At the HSE level, hexagonal Sc$_2$Cd (P6$_3$/mmc) shows a volume of 23 Å^3/atom.
At the HSE level, monoclinic ZnSc$_2$SeS$_3$ (Cm) (at the lattice parameters of ZnGa$_2$SeS$_3$) shows a calculated lowest direct band-gap energy E$_{dir}$ of 2.775 eV.
At the HSEsol+SOC level, monoclinic Y$_4$HfZrN$_6$ (C2/m) ((001)-plane biaxial strain: -2.4%) shows a N(E) within ~0.4 eV of E$_F$ of 0.153 states/eV per atom, a strain energy per atom of 23.14 meV/atom and a mean biaxial stress (tension positive) of -12.21 GPa.
At the r²SCAN level, LiInZrSe3 (P21/m) shows an E$_{form}$ of -1.2 eV atom⁻¹.
According to HSEsol, triclinic Cu$_2$Hg$_2$In$_2$Te$_3$S$_3$ (P1) (remark: doubtful: it includes the strain energy of another functional's geometry) has an energy of mixing ΔE$_{mix}$ (reference states: CuHgInTe$_3$ and CuHgInS$_3$, both in space group Cm) of 29.92 meV/atom.
According to GGA-PBEsol, rhombohedral In$_2$PSb (R3m) has a minimum optical phonon frequency ω$_{min}$ at the Γ point (imaginary modes negative) of 27.66 1/cm.
According to PET-OMAD-S (machine-learned potential), SnPbGe2 (P-4m2) has a volume of 30 Å^3/atom.
At the PET-OMAD-S (machine-learned potential) level, rhombohedral BaZnO$_2$ (R$\bar{3}$m) shows a κ$_l$,avg (300 K) of 6.513 W/m-K, a κ$_{lat}$ ⊥ c at 300 K of 5.863 W/m-K, a c-axis lattice thermal conductivity at 300 K of 7.812 W/m-K and an isotopically pure lattice thermal conductivity κ$_{pure}$ at 300 K, averaged over x, y and z of 6.558 W/m-K.
At the SevenNet-0 (machine-learned potential) level, moncheite (PtTe$_2$) ((0001)-plane biaxial strain: -0.8%) shows a volume of 26 Å^3/atom. Measurements on unstrained PtTe2 (P-3m1) find a volume of 24.43 Å³/atom (diffraction).
At the SCAN level, tetragonal FeRu$_3$Al$_4$ (P4/mmm) shows a net magnetization of 0.3 μB/atom.
At the GGA-PBEsol level, rhombohedral KBiTe$_2$ (R3m) shows a volume of 36 Å^3/atom.
According to GGA-PBEsol, monoclinic PbSb$_2$O$_6$ (C2/m) has a volume of 15 Å^3/atom. In experiments on PbSb2O6 (P-31m), the volume is 14.49 Å³/atom (diffraction).
According to GGA-PBEsol, trigonal Ta$_2$Nb$_2$CN (P$\bar{3}$m1) has a c$_{33}$ of 460.6 GPa, a c$_{44}$ of 113.6 GPa, a direction-averaged Drude plasma frequency of 4.968 eV, a basal-plane Drude plasma energy ħω_p of 4.753 eV, a Drude ħω_p (c-axis component) of 5.371 eV and a ρ × λ (directional average) of 11.55 10⁻¹⁶ Ω m².
According to r²SCAN, tetragonal PbHg$_2$MgS$_4$ (I$\bar{4}$) has a CBM effective mass of 1.05 m0.
At the TM level, tetragonal HfCoCuSi$_2$ (I$\bar{4}$m2) shows a calculated energy band gap of 0.0 eV.
At the HISS level, face-centered tetragonal In (uniaxial ε_[110] = +1.6%, ε$_⊥$ = 0) shows a calculated energy band gap of 0.0 eV. When unstrained In (I4/mmm) is measured, the band gap is 0 eV (a metal, no gap).
At the r2SCAN+D3(BJ) level, ZrOHI (R-3m) (at 8 GPa) shows a minimum optical phonon frequency ω$_{min}$ at the Γ point (imaginary modes negative) of 69.81 1/cm.
According to r²SCAN, rhombohedral Cs$_4$BeAs$_2$ (R$\bar{3}$m) (at the lattice parameters of Cs$_4$BeP$_2$) has a mean NN distance of 2.928 Å and an average first-shell bond length around the As site of 2.056 Å.
According to r2SCAN+D3(BJ)-ATM, In2GaAl2Sb5 (R3m) (at 2 GPa) has a volume of 30 Å^3/atom.
At the MACE-MPA-0 (machine-learned potential) level, tetragonal Sr$_2$AuO$_4$ (I4/mmm) shows an E$_{form}$ of -1.7 eV atom⁻¹.
According to MACE-MPA-0 (machine-learned potential), In4NAs3 (Amm2) (-1.5% biaxial strain in the (001) plane) (remark: without LO-TO splitting) has a highest phonon wavenumber at q = 0 (without LO–TO splitting) of 413 1/cm.
At the r²SCAN level, trigonal NiAuSn$_2$ (P$\bar{3}$m1) shows a ρ$_{0λ}$ within the basal plane of 9.320 10⁻¹⁶ Ω m² and a ρλ figure of merit for c-axis transport of 14.24 10⁻¹⁶ Ω m².
According to QSGW, monoclinic SrCa$_5$O$_6$ (C2/m) has a calculated energy band gap of 7.3 eV.
According to GGA-PBEsol, rhombohedral CsAcTeSe (R3m) has a calculated lowest direct band-gap energy E$_{dir}$ of 2.143 eV.
According to PET-OMat-S (machine-learned potential), rhombohedral Mg$_2$Hg$_2$S$_3$Se (R3m) (at the lattice parameters of Mg$_2$Cd$_2$S$_3$Se) (remark: without LO-TO splitting) has a highest phonon wavenumber at q = 0 (without LO–TO splitting) of 349 1/cm.
At the GGA-PBEsol level, orthorhombic Hg$_3$CdSeTe$_3$ (Pmm2) (at the lattice parameters of Hg$_3$ZnSeTe$_3$) (remark: without LO-TO splitting) shows a highest phonon wavenumber at q = 0 (without LO–TO splitting) of 174 1/cm.
At the r²SCAN level, tetragonal Ba$_2$IrZnN (P4/mmm) (+1% uniaxial deformation along [110]) shows a N(E) within ~0.2 eV of E$_F$ of 0.442 states/eV per atom, a strain energy per atom of 0.291 meV/atom and an axial stress under uniaxial loading (tensile positive) of 0.355 GPa.
According to GGA-PBEsol, tetragonal Sr$_2$CaLaIr (P4/mmm) has a minimum optical phonon frequency ω$_{min}$ at the Γ point (imaginary modes negative) of 51.12 1/cm, a phonon-limited basal-plane resistivity at 300 K of 27.51 μΩ cm, a c-axis resistivity due to electron-phonon scattering at 300 K of 36.36 μΩ cm, an electron-phonon interaction constant lambda of 0.190 and an electronic mean free path at T = 300 K of 9.334 nm.
At the MACE-MPA-0+D3(BJ) (machine-learned potential) level, tetragonal K$_2$Ca$_2$SbAs (P4mm) shows a minimum optical phonon frequency ω$_{min}$ at the Γ point (imaginary modes negative) of 67.37 1/cm.
At the sX-LDA level, rhombohedral CdPb$_3$S$_3$Se (R3m) (at the lattice parameters of CdHg$_3$S$_3$Se) (remark: doubtful: a control may not isolate what it is meant to, or may not be quite as described) shows a calculated lowest direct band-gap energy E$_{dir}$ of 0.786 eV.
According to HSEsol, orthorhombic YNiB$_2$ (Amm2) (+2.25% uniaxial deformation along [100]) has a calculated energy band gap of 0.0 eV.
According to GGA-PBEsol, hexagonal CaTe (P6$_3$/mmc) has a minimum optical phonon frequency ω$_{min}$ at the Γ point (imaginary modes negative) of 84.60 1/cm.